{"formula": "Cs4TiO4", "sg": "I-4", "xc": "hybrid DFT (HSE06)", "calculated least direct gap [eV]": 4.20}
{"formula": "barium nickel oxide BaNiO₃", "sg": "P6₃/mmc", "xc": "DFT (r2SCAN)", "calculated least direct gap [eV]": 0.15}
{"formula": "In8Ga24BiP31", "sg": "Cm", "xc": "r²SCANh", "calculated least direct gap [eV]": 1.89, "calculated band gap with spin-orbit coupling [eV]": 1.78, "density [g/cm³]": 4.49, "energy above competing phases [meV/atom]": 39}
{"formula": "CoAl2O4", "sg": "Fd-3m", "xc": "hybrid DFT (HSE06)", "calculated least direct gap [eV]": 5.20, "density [g/cm³]": 4.43, "energy above competing phases [meV/atom]": -60, "observed": "density 4.37 g/cm³ (cubic); CoAl2O4 (Fd-3m): band gap 3.9 eV (powder, nanostructure, diffuse reflectance)"}
{"formula": "marcasite-type FeSe2", "sg": "Pnnm", "xc": "hybrid DFT (HSE06)", "calculated least direct gap [eV]": 2.18}
{"formula": "osmium gallium antimonide Os₃Ga₂Sb₅", "sg": "I4̄3m", "xc": "hybrid DFT (HSE06)", "calculated least direct gap [eV]": 1.44, "calculated band gap with spin-orbit coupling [eV]": 0.60}
{"formula": "Y₃SiN₄F", "sg": "I4/mcm", "xc": "hybrid DFT (HSE06)", "calculated least direct gap [eV]": 3.09, "calculated band gap with spin-orbit coupling [eV]": 3.02}
{"formula": "NaSiO(OH)₃", "sg": "P2₁3", "xc": "hybrid DFT (HSE06)", "calculated least direct gap [eV]": 6.62}